compound	space group	case	method	remark	result	experiment
SnPtS<sub>4</sub>	P3m1, #156	-	r2SCAN+rVV10	-	C13 16.14 GPa; C33 29.66 GPa; C44 10.66 GPa; Poisson's ratio (Hill) 0.246	-
Cr<sub>2</sub>B<sub>3</sub>	Cmcm, #63	-	DFT-PBEsol	-	density of states within about 0.2 eV of the Fermi energy 0.628 states/eV per atom; arithmetic mean of the Voigt and Reuss shear moduli 213.3 GPa; Hill-averaged Young's modulus 522.2 GPa; Poisson's ratio (Hill) 0.224; isotropic aggregate V<sub>P</sub> 10.06 km s⁻¹; speed of sound (shear waves, polycrystal) 6.000 km s⁻¹	-
CoNiAs	P4/nmm	-	DFT-r2SCAN	-	density of states within about 0.2 eV of the Fermi energy 0.301 states/eV per atom; structural energy difference relative to the P-62m form -72.52 meV/atom	-
Tl3GaAlSb5	Imm2	-1.6% biaxial strain in the (010) plane	DFT-r2SCAN	-	atomic volume 33 Å^3/atom	-
Rb<sub>2</sub>K<sub>2</sub>CdBi<sub>2</sub>	R-3m, #166	-	MACE-MPA-0 (machine-learned potential)	-	atomic volume 50 Å^3/atom	-
zirconium titanate (ZrTiO<sub>4</sub>)	P-42<sub>1</sub>m, #113	under uniaxial strain of -1% in the [001] direction	evGW0@r2SCAN	-	calculated E<sub>g</sub>^dir 4.460 eV	unstrained ZrTiO4 (alloy, Pbcn): band gap 3.65 eV (diffuse reflectance at room temperature)
LaYAl<sub>2</sub>O<sub>6</sub>	Imm2, #44	at a pressure of 12 GPa	DFT-r2SCAN	-	m<sub>e</sub>* 0.71 m0	-
C<sub>20</sub>H<sub>17</sub>ClN<sub>2</sub>O<sub>4</sub>	P1, #1	at a pressure of 4 GPa	HSE06+D3	-	calculated VBM–CBM gap 4.1 eV	-
BaZn<sub>2</sub>As<sub>2</sub>	P-3m1, #164	-	DFT-HSE06	-	calculated VBM–CBM gap 1.1 eV	BaZn2As2 (tetragonal ThCr2Si2-type (beta), I4/mmm): band gap 0.23 eV (ceramic, four-probe dc conductivity)
K<sub>2</sub>TiN<sub>2</sub>	P-3m1, #164	+1.2% equibiaxial strain in (0001)	DFT-PBEsol	-	density of states within about 0.2 eV of the Fermi energy 0.458 states/eV per atom; strain-induced change in total energy 2.808 meV/atom; average in-plane stress (σ<sub>xx</sub> + σ<sub>yy</sub>)/2 (tensile > 0) 2.086 GPa	-
Zn<sub>2</sub>SeO	P-4m2, #115	-	DFT-PBEsol	-	C33 98.25 GPa; C44 35.53 GPa; Poisson's ratio (Hill) 0.351; isotropic aggregate V<sub>P</sub> 4.845 km s⁻¹; speed of sound (shear waves, polycrystal) 2.319 km s⁻¹; elastic-constant Debye temperature T<sub>D</sub> 306.7 K	-
Ba<sub>3</sub>SnO<sub>4</sub>	Pmm2, #25	-	DFT-PBEsol	doubtful	harmonic mean of the directional hole effective masses 0.878 m0	-
CdCoF<sub>5</sub>	Immm, #71	NM calculation	N12	-	calculated VBM–CBM gap 0.0 eV	-
Mg<sub>2</sub>Y<sub>2</sub>O<sub>5</sub>	P6<sub>3</sub>/mmc, #194	-	SCAN	-	harmonic mean of the directional hole effective masses 1.499 m0	-
Ni<sub>2</sub>Cu<sub>3</sub>Ag<sub>3</sub>Al<sub>2</sub>	Pm, #6	-	TM	-	net magnetization 0.1 μ_B/atom	-
CaY<sub>3</sub>In<sub>8</sub>	R3m, #160	-	revTPSS	-	calculated VBM–CBM gap 0.0 eV	-